According to DFT-PBEsol, LiSe2Ta in P6_3/mmc (lattice parameters set to LiTaS2 values) has a theoretical minimum vertical band gap of 1.582 eV.
According to DFT-HSE06, Cd4ZnSe5 in I-4 (-1.2% biaxial strain in the (001) plane) has an atomic volume of 27.5 Å³/atom.
According to DFT-PBEsol, ordered Hf1.5Ti1.5Ni2Zn in I4mm (I4mm ordered phase, 44% dissimilar pairs) has an atomic volume of 14.9 Å³/atom.
According to DFT-PBEsol, GaKS4Si in I-4 has a hole effective mass (harmonic mean over directions) of 1.666 mₑ, a VRH shear modulus G of 13.95 GPa, a Young's modulus (Voigt–Reuss–Hill average) of 35.23 GPa, an elastic constant C11 of 54.20 GPa and an elastic constant C12 of 13.70 GPa.
According to DFT-HSE06, HfTe4V2 in C2/m (remark: not the ground state) has a net magnetic moment μ of 0.81 μB/atom.
At the DFT (LDA) level, C10H6I2N2O4 in P-1 shows a hole effective mass (harmonic mean over directions) of 3.781 mₑ.
According to vdW-DF-cx, ordered Sb2Se1.25S0.25Te1.5 in Cm has a theoretical E_g of 0.39 eV.
According to DFT-PBEsol, HfPt5Y4 in P4/mmm has an atomic volume of 20.0 Å³/atom.
At the PET-OMat-S (machine-learned potential) level, CeIr3 in R-3m (-0.8% strain applied along the [11-20] axis) shows an E_strained − E_unstrained of 0.757 meV per atom and an applied uniaxial stress (σ > 0 for tension) of -1.639 GPa.
At the PET-OMat-S (machine-learned potential) level, Ge4Ti3Zr2 in P2_1/c (ε_biax = +0.8% in the (001) plane) shows an atomic volume of 17.4 Å³/atom.
According to DFT-HSE06, Al3AuGe2In3 in P-62m has a theoretical E_g of 0.00 eV.
At the DFT-r2SCAN level, As3CdIn2PSn in Cm (Cm ordered phase, 50% dissimilar pairs) shows an E − E(Cm order, 67% unlike pairs) of 12.50 meV per atom.
According to PET-OMAD-S (machine-learned potential), Ta11W in Cmmm (ε_biax = +3% in the (001) plane) has an atomic volume of 17.8 Å³/atom.
According to DFT-PBEsol, FeRu4Zr in F-43m (lattice parameters set to ZrFeCo4 values) has a net magnetic moment μ of 0.53 μB/atom.
At the r²SCAN+D3(BJ) level, CuSn2O3 in P4mm (+1.5% uniaxial strain along [110]) shows a strain averaged over the two transverse directions of -0.462 %.
At the rVV10 level, 2H-WS2 in P63/mmc shows a hole effective mass (harmonic mean over directions) of 0.678 mₑ. Measurements on WS2 (single layer, P63/mmc) find a hole mass of 0.39 m_e (monolayer, film, 300 K, parabolic fit of ARPES bands).
According to MACE-MPA-0 (machine-learned potential), Co8ZnInAl6 in Fmmm (remark: without LO-TO splitting) has a maximum zone-center phonon frequency (no LO-TO splitting) of 358 cm^-1.
At the DFT-r2SCAN level, CoMgSc2 in P4/mmm shows a B_0 of 65 GPa.
At the DFT-r2SCAN level, NbWRu2Ni4Si10 in C2 (at 1.5 GPa) shows a DOS within ~0.4 eV of E_F of 0.245 states/eV per atom.
According to DFT-HSE06, AlO3Sb in R3m has an atomic volume of 11.4 Å³/atom.
At the MACE-MPA-0 (machine-learned potential) level, Co3Al2Se6 in R3 shows a min. optical phonon freq. at Γ (imag. as negative) of 47.64 cm^-1.
At the DFT (LDA) level, SrTe4Y2 in P2/m shows a hole effective mass (harmonic mean over directions) of 0.317 mₑ.
At the DFT-HSE06 level, Li3Tl in Fm-3m shows a theoretical E_g of 0.00 eV.
At the PET-OMat-S (machine-learned potential) level, RhTa in P4/nmm (remark: without LO-TO splitting) shows a maximum zone-center phonon frequency (no LO-TO splitting) of 197 cm^-1.
According to PET-OMat-S (machine-learned potential), GaMo4Se4Te4 in F-43m (ε_biax = -0.75% in the (001) plane) has an E_strained − E_unstrained of 1.006 meV per atom and an average in-plane normal stress (+ tensile, − compressive) of -0.921 GPa.
According to DFT-r2SCAN, AlBaFGe in P4/nmm has a ΔH_f of -1.91 eV per atom.
At the r²SCAN+D3(BJ) level, C22H32Se4 in P-1 shows a B_0 of 11 GPa.
According to SCAN+rVV10, Ga3HgIr4 in P4/mmm (remark: doubtful: it includes the strain energy of another functional's geometry) has a ΔH_f of -0.06 eV per atom.
At the HSE06+D3 level, PSF3 in Pmn21 (at 6 GPa) shows a cell parameter a of 5.905 Å, a cell parameter along the b axis of 5.541 Å, a lattice parameter c of 4.392 Å, a mass density of 2.773 g/cm3, an average nearest-neighbor distance of 1.594 Å and a min. S–1NN distance of 1.848 Å.
According to DFT-HSE06, CuHfRu2 in P4/mmm (under 12 GPa pressure) has a theoretical E_g of 0.00 eV.
At the PBEsol+D3(BJ) level, Cu2GeS2Te2Zn in C2 (ε_biax = -1.2% in the (001) plane) shows an E_strained − E_unstrained of 1.907 meV per atom and an average in-plane normal stress (+ tensile, − compressive) of -1.230 GPa.
According to MACE-MPA-0 (machine-learned potential), Cr3Ti3V2 in Immm has a ΔH_f of 0.02 eV per atom.